DFT results

Compound  Space group  Case  Method  Remark  Result  observed
LiSrCrF6  P-31c  -  r²SCAN  -  maximum site-projected spin moment 2.870 μ_B  -
Ni3As4O6F6  I-43m  -  PBE+U  -  maximum site-projected spin moment 1.830 μ_B  -
InMnTl4F9  Pmc21  -  PBE+U  -  maximum site-projected spin moment 4.670 μ_B  -
NiBr2  R-3m  +2.4% biaxial strain in the (0001) plane, other dimensions held  PBE+D3(BJ)  -  maximum site-projected spin moment 1.376 μ_B; strain energy 8.229 meV per atom; mean in-plane stress (negative in compression) 2.378 GPa  unstrained NiBr2 (R-3m): ordered moment 2 μB (for Ni)
FeTlSe2O8  P321  -  PBE+U  -  maximum site-projected spin moment 4.340 μ_B  -
Sr2MnV2O9  P21  -  r²SCAN  -  maximum site-projected spin moment 1.760 μ_B  -
GaFeO2Cl2  -  atomically thin sheet  HSEsol  not the ground state  maximum site-projected spin moment 4.186 μ_B  -
ZnMnTe2  Cm  -  WC  -  maximum site-projected spin moment 3.955 μ_B  -
Cu2Co2Si  Ccc2  -  PBE  -  maximum site-projected spin moment 1.110 μ_B  -
MgNiO2  P3m1  -  PBEsol+U  -  maximum site-projected spin moment 1.723 μ_B  -
TaFeLiO4  P4122  -  r²SCAN  -  maximum site-projected spin moment 3.600 μ_B  -
CaFe3Al9  R32  -  PBE  -  maximum site-projected spin moment 0.880 μ_B  -
V2Fe2O7  Fdd2  -  PBE+U  -  maximum site-projected spin moment 3.720 μ_B  -
Cs2RbCrO3  P21/c  -  r²SCAN  -  maximum site-projected spin moment 2.770 μ_B  -
Ni3MnF8  P2/m  -1.6% (001) biaxial strain  PBEsol  -  maximum site-projected spin moment 4.395 μ_B; strain energy 2.310 meV per atom; mean in-plane stress (negative in compression) -1.744 GPa  -
Fe3Ti3B  Fd-3m  -  PBE  -  maximum site-projected spin moment 1.930 μ_B  -
SnMnCaO4  Imma  -  PBE  -  maximum site-projected spin moment 4.434 μ_B  -
SnCoLa2O6  P4/mmm  -  PBEsol  doubtful  maximum site-projected spin moment 0.563 μ_B  -
SrAs2V2O8  R-3  -  PBE+U  -  maximum site-projected spin moment 2.620 μ_B  -
Sc3NiB2C2  C2/m  -  PBE  -  maximum site-projected spin moment 0.000 μ_B  -
FeAuOS  Cmme  -  HSE06  -  maximum site-projected spin moment 3.789 μ_B  -
NiCdCl4  C2/m  +2.4% uniaxial deformation along [010]  LDA  -  maximum site-projected spin moment 1.378 μ_B; strain energy 2.567 meV per atom; longitudinal stress in uniaxial tension (+) or compression (−) 1.672 GPa  -
CoMn4Li7O12  C2  -1% (001) biaxial strain  PBE0  not the ground state  maximum site-projected spin moment 3.684 μ_B  -
rhombohedral BiFeO3  R3c  at 7.5 GPa  mBJ  -  maximum site-projected spin moment 3.989 μ_B  BiFeO3 (perovskite, R3c) at ambient pressure: ordered moment 3.7 μB (for Fe, neutron diffraction)